DFT results

YB6 in Pm-3m, +1.5% equibiaxial strain in (001) by PET-MAD-S 1.6 (machine-learned potential) → atomic volume 9.9 A^3/atom
c-BAs, (001) plane strained biaxially by +2.25%, remaining dimensions unchanged by HSE06 → theoretical bandgap 1.60 eV; vs observed: unstrained BAs (F-43m): band gap = 1.8 eV (approximate value)
LaCu2 in P6/mmm by LDA → atomic volume 19.1 A^3/atom; vs observed: volume = 20.76 Å³/atom (diffraction)
B1 ScAs, -2% equibiaxial strain in (001) by PBEsol → ρλ along the c-axis 36.65 10⁻¹⁶ Ω m², energy difference ΔE with respect to the unstrained lattice 12.61 meV per atom, avg. in-plane stress (+ = tension) -5.349 GPa
PdTe2 in P-3m1, external pressure of 2 GPa by PBEsol → unit-cell edge length a 4.014 Å, length of lattice vector c 4.998 Å, density ρ 8.610 g/cc, average nearest-neighbour interatomic distance 2.685 Å, shortest Pd nearest-neighbour distance 2.685 Å, d_max from Pd to its first coordination shell 2.685 Å; vs observed: PdTe2 (Cd(OH)2 type, P-3m1) at ambient pressure: a = 4.037, c = 5.126 Å (293 K, X-ray powder diffraction); PdTe2 (CdI2 type, P-3m1) at ambient pressure: density = 8.29 g/cm³ (polycrystal)
SrGaGeH in P3m1, +2% biaxial strain in the (0001) plane by PBEsol → strain perpendicular to the (0001) plane -1.277 %
LiBaAs in P-6m2 by HSE06@PBE → theoretical E_g^dir 1.236 eV
LiF in Fm-3m, +1.5% uniaxial strain along [001], other dimensions held by r2SCAN → energy difference ΔE with respect to the unstrained lattice 0.461 meV per atom, uniaxial tensile stress (negative in compression) 2.013 GPa
ZrNiGe half-Heusler by WC → theoretical E_g^dir 1.001 eV
KSnP in P6_3mc by PBEsol (remark: without LO-TO splitting) → ω_max(Γ) 311 cm⁻¹
CoTi2 in Fm-3m by PBE → DOS within ~0.2 eV of E_F 1.008 states/eV per atom, average Fermi velocity 2.812 10⁵ m/s
RuIrAgCu in P3m1 by PBEsol → electrical resistivity at 300 K 13.3 micro-ohm cm